Computed values

## VW2TiSi8 [P4/mmm]
r2SCAN results
volume: 13.3 Å^3/atom

## CaN2Cl2 [C2/m], biaxially strained by +2.4% in the (001) plane
rVV10 results
volume: 25.9 Å^3/atom

## LaTi2PdRh [Fmm2]
HSE06 results
volume: 20.2 Å^3/atom

## Rh2Cu3Al3 [P-62m]
optB88-vdW results
volume: 13.9 Å^3/atom

## CsBi2F7 [Cmmm], under 2.5 GPa
LDA results
volume: 18.1 Å^3/atom

## Mg2NiN2 [Fmmm]
r2SCAN results
volume: 11.3 Å^3/atom

## PbGe7 [I-42m]
r²SCAN+rVV10+SOC results
volume: 24.5 Å^3/atom

## Al2STe2 [Imm2]
HISS results
volume: 29.3 Å^3/atom

## In5As2Sb3 [Imm2], biaxially strained by -4.5% in the (001) plane
HISS results
volume: 30.1 Å^3/atom

## Mg2HgO3 [C2/m]
PBEsol results
volume: 11.8 Å^3/atom

## MgZn4SSe4 [I-4m2]
r²SCAN+rVV10 results
volume: 22.5 Å^3/atom

## Ba3STe2 [P-3m1]
LDA results
volume: 37.2 Å^3/atom

## SrPtF [R-3m]
PBEsol results
volume: 20.3 Å^3/atom

## spinel hafnium(IV) nitride
PET-MAD-S 1.6 (machine-learned potential) results
volume: 13.1 Å^3/atom
experimental value: Hf3N4 (I-43d): volume = 10.75 Å³/atom (diffraction)

## Au2ZnSiTe4 [I-42m]
r2SCAN results
volume: 29.4 Å^3/atom

## ZrSn2S4Se2 [P3m1], under 2 GPa
HSE06+D3(BJ) results
volume: 21.5 Å^3/atom